First-principles data

## In2SbSnTe4 (space group P2/m, monoclinic), 121Sb Mössbauer spectroscopy
r2SCAN+rVV10 results
isomer shift at Sb nuclei (InSb standard): -5.86 mm/s
e²qQ for Sb: 0.53 mm/s
antimony electric field gradient (V_zz): -1.21 ×10²¹ V/m²
asymmetry parameter η of the Sb EFG tensor: 0.33

## C10H8Cl4O6Pb (space group C2/c, monoclinic)
HSE06 results
calculated energy band gap: 4.68 eV

## Cl5PuRb2 (space group Pnma, orthorhombic)
r2SCAN+U results
volume per atom: 30.2 Å³/atom
measured: volume = 29.81 Å³/atom (diffraction)

## Ge3HfIr4La2 (space group P-4m2, tetragonal)
r2SCAN results
electronic DOS at the Fermi energy: 0.40 per eV per atom

## C18H16CuNa2O16 (space group P-1, triclinic)
r2SCAN+rVV10 results
volume per atom: 9.2 Å³/atom

## Cs3PrNd2Te6 (space group C2/m)
r2SCAN+rVV10 results
remark: 4f levels left out
calculated minimum direct band gap: 2.00 eV
calculated energy gap including spin-orbit interaction: 1.22 eV
calculated min. direct gap (incl. SOC): 1.87 eV

## Hf4MnRu5 (space group P4/mmm)
r2SCAN results
remark: metallic, and in good metals electrons carry most of the heat
B/G ratio: 1.96
longitudinal acoustic velocity: 5.10 km/s
speed of sound (transverse waves): 2.81 km/s
v_m: 3.13 km/s
Debye temperature θ_D: 368 K
minimum lattice thermal conductivity: 0.93 W/(m·K)

## YbMn2SbO6 (space group P21/c)
r2SCAN+U results
volume per atom: 11.9 Å³/atom

## AsBaSe3 (space group Pna2_1, orthorhombic)
r2SCAN+rVV10 results
barium electric field gradient (V_zz): -4.80 ×10²¹ V/m²
asymmetry parameter η of the Ba EFG tensor: 0.35
Ba quadrupolar coupling constant C_Q (absolute value): 27.4 MHz
highest NQR transition frequency for Ba: 14.0 MHz
arsenic electric field gradient (V_zz): 8.10 ×10²¹ V/m²
asymmetry parameter η of the As EFG tensor: 0.77

## LaMgPd2Si2 (space group P-3m1)
r2SCAN results
interband contribution to ε_2 at 3 eV: 7.8
interband contribution to ε_2 at 5 eV: 8.0

## S5Sn2Tl2 (space group C2/c, monoclinic)
HSE06 results
calculated minimum direct band gap: 2.20 eV
calculated energy gap including spin-orbit interaction: 2.10 eV
calculated min. direct gap (incl. SOC): 2.17 eV
measured: band gap = 1.17 eV

## AuFe4Hf (space group F-43m, cubic)
r2SCAN results
hafnium electric field gradient (V_zz): 0.00 ×10²¹ V/m²
iron electric field gradient (V_zz): -6.50 ×10²¹ V/m²
asymmetry parameter η of the Fe EFG tensor: 0.00
gold electric field gradient (V_zz): 0.00 ×10²¹ V/m²

## PbS (space group P6_3/mmc, hexagonal)
HSE06 results
calculated energy band gap: 1.93 eV
measured: PbS (Fm-3m): band gap = 0.41 eV (direct)

## BaIn4Pt3 (space group R-3m, rhombohedral)
r2SCAN results
unscreened Drude plasma energy: 4.44 eV
minimum Drude plasma frequency over polarization directions: 2.80 eV
lowest plasmon energy: 10.44 eV
quasi-static Q_LSPR (−ε_1/ε_2) at 633 nm: 0.71
solar absorptance at zero transmittance: 35 %
luminous transmittance of a 10 nm thick film: 33 %

## AgNi2Y5 (space group I4/mcm, tetragonal)
r2SCAN results
magnetization M: 0.00 μB/atom

## Hf2N (space group Pnnm, orthorhombic)
r2SCAN results
real part of the dielectric constant at a wavelength of 633 nm: 0.46
imaginary dielectric function ε_2(633 nm): 14

## Pd7BiAs2 (space group I4/mmm)
r2SCAN results
remark: elastically unstable
mass density: 10.8 g cm⁻³

## La4Sb2Te (space group I-42d, tetragonal)
r2SCAN+rVV10 results
average volume of lanthanum atoms by Bader partitioning: 25.8 Å^3
average volume of antimony atoms by Bader partitioning: 40.9 Å^3
average volume of tellurium atoms by Bader partitioning: 39.5 Å^3

## Cl2F4IrK (space group P4_2/mcm, tetragonal)
r2SCAN results
average volume of potassium atoms by Bader partitioning: 21.2 Å^3
average volume of iridium atoms by Bader partitioning: 11.7 Å^3
average volume of chlorine atoms by Bader partitioning: 28.8 Å^3
average volume of fluorine atoms by Bader partitioning: 16.5 Å^3

## CuPd4Sn (space group C2/m, monoclinic)
r2SCAN results
C46: -16.1 GPa

## AgIn3La2Pt2Y (space group Amm2, orthorhombic)
r2SCAN results
ω_p: 3.42 eV
rms band velocity at the Fermi level: 4.75 ×10⁵ m/s
interconnect figure of merit ρλ: 22.1 ×10⁻¹⁶ Ω m²
lowest free-carrier plasma energy: 2.33 eV
maximum plasma energy ħω_p: 4.90 eV
product of resistivity and electron mean free path along the most favourable axis: 11.2 ×10⁻¹⁶ Ω m²

## CuO3Se (space group P2_1/c, monoclinic)
r2SCAN+rVV10 results
conduction-band effective mass along b: 14 mₑ
effective electron mass at 17° to the c direction: 18 mₑ
effective mass of conduction electrons along a direction inclined 17° to the reciprocal lattice vector a*: 50 mₑ

## C15 Rh2Y
r2SCAN results
shear elastic modulus: 65.9 GPa
Young's modulus: 175 GPa
Poisson's ratio (μ): 0.33
mass density: 9.28 g cm⁻³
bulk modulus −V(∂P/∂V): 167 GPa
universal elastic anisotropy index: 0.36

## ErNiB4 (space group Pbam)
r2SCAN results
lightness (L*): 68
CIE 1976 a* coordinate: 4
CIELAB b*: 0.00
CIELAB chroma C*: 4

## GaIn8 (space group I4/mmm, tetragonal)
r2SCAN results
ρλ product along the least favorable axis: 9.02 ×10⁻¹⁶ Ω m²

## BiGa2La8 (space group C2/m, monoclinic)
r2SCAN results
average volume of lanthanum atoms by Bader partitioning: 30.0 Å^3
average volume of gallium atoms by Bader partitioning: 31.2 Å^3
average volume of bismuth atoms by Bader partitioning: 44.6 Å^3

## Ga4Ni2Y3 (space group C2/m, monoclinic)
r2SCAN results
volume per atom: 19.0 Å³/atom

## ZrTiO4 (space group P21/c)
r2SCAN+SOC results
valence-band spin splitting Δ_v: 0.00 meV
valence-band spin-splitting coefficient α: 0.00 eV Å
SOC-induced conduction-band spin splitting: 0.00 meV
SOC-induced spin-splitting parameter α (conduction band): 0.00 eV Å

## AlLa3Se7Zn (space group P6_3, hexagonal)
r2SCAN+rVV10 results
K_0: 54 GPa

## Fe3MnO16P4 (space group Pmn2_1, orthorhombic)
r2SCAN+U results
Mn magnetic moment: -3.29 μB

## MnH2Se2O8 (space group P21/c)
r2SCAN+U results
mean combined spin moment of each Mn atom and the polarization it induces: 5 μB

## Tb3SiBr3 (space group I4132)
r2SCAN+rVV10 results
interband contribution to ε_2 at 3 eV: 3.2
interband contribution to ε_2 at 5 eV: 3.4